Calculated properties

With r²SCAN+D3(BJ), we obtain for C10H4Cl2N4Se4 [P21/c] (remark: doubtful) an effective mass of electrons of 0.78 m_0.

With HSE06+D3, we obtain for C2H3P [Cmc21] (remark: doubtful: two programs disagree under rVV10) an a of 6.560 Å and a lattice constant b of 5.765 Å.

With MS1, we obtain for tetragonal ordered In0.75Ga0.25Sb [I-42m, no. 121] (under uniaxial strain of -1% in the [110] direction) a cell volume per atom of 33.4 Å^3/atom.

Measurements on MoB (phase not stated) find a Debye temperature of 553 K (calorimetric, low-temperature specific heat). Calculations on MoB [I41/amd] with PET-OMat-S (machine-learned potential) yield an elastic constant C44 of 169.2 GPa, a Poisson's ratio (Voigt–Reuss–Hill average) of 0.263, a v_L (polycrystal) of 7.773 km/s, a transverse wave speed c_T in a polycrystalline solid of 4.411 km/s and a Debye temperature from elastic constants of 669.3 K.

Experiment gives unstrained In2O3 (corundum (α), R-3c) an optical gap of 3.7 eV. Calculations on rhombohedral In2O3 (under uniaxial strain of -4.5% in the [1-100] direction) with GGA-PBEsol yield a calculated electronic band gap of 1.07 eV.

With PET-OMat-S (machine-learned potential), we obtain for trigonal Co10NbTi [P312, no. 149] (at a pressure of 1.5 GPa) a cell volume per atom of 11.5 Å^3/atom.

With GGA-PBEsol, we obtain for monoclinic BaGe8Mg3O20 [Pm, no. 6] a calculated electronic band gap of 2.33 eV.

With HSE06+D3(BJ), we obtain for HgVS2 [Pmc21] (spins ferromagnetic) an average DOS within approximately ±0.4 eV of the Fermi level of 0.173 states/eV per atom, a spin polarization around the Fermi energy of 47.65 % and a highest spin magnetic moment among all atomic sites of 1.341 Bohr magnetons.

Calculations on orthorhombic AsSeTa [Immm, no. 71] with r²SCAN yield a formation energy from the elements of -0.61 eV atom⁻¹.

Calculations on cubic CoMnRhSi [F-43m, no. 216] with r²SCAN yield an average DOS within approximately ±0.2 eV of the Fermi level of 0.239 states/eV per atom, a Fermi velocity averaged over the Fermi surface of 6.738 10⁵ m/s, a spin polarization around the Fermi energy of 93.18 %, a VRH shear modulus G of 96.05 GPa, an aggregate Young's modulus Y (VRH) of 251.9 GPa and an elastic constant C11 of 311.5 GPa.

With GGA-PBEsol, we obtain for hexagonal Ru2YZn3 [P6/mmm, no. 191] a formation energy from the elements of -0.19 eV atom⁻¹.

Measurements on unstrained CuAl0.5Ga0.5O2 (alloy, R-3m) find a band gap of 2.84 eV (optical absorption). With optB88-vdW, we obtain for trigonal AlCu2GaO4 [P-3m1, no. 164] ((0001)-plane biaxial strain: -0.8%) a calculated electronic band gap of 1.37 eV.

With HSE, we obtain for monoclinic N3Na a calculated electronic band gap of 5.17 eV.

Calculations on orthorhombic Cl2Ti [Fmm2, no. 42] ((010)-plane biaxial strain: +1%) with DFT-LDA (remark: doubtful) yield an effective mass of electrons of 1.00 m_0.

Calculations on tetragonal ordered CdSe0.5Te0.5 [P4/nmm, no. 129] (under uniaxial strain of +1.5% in the [100] direction) with GGA-PBEsol yield a cell volume per atom of 24.7 Å^3/atom.

Calculations on Ru4Cu [I4/m] (+3.6% shear strain between [100] and [001]) with DFT-LDA yield an average DOS within approximately ±0.2 eV of the Fermi level of 1.254 states/eV per atom.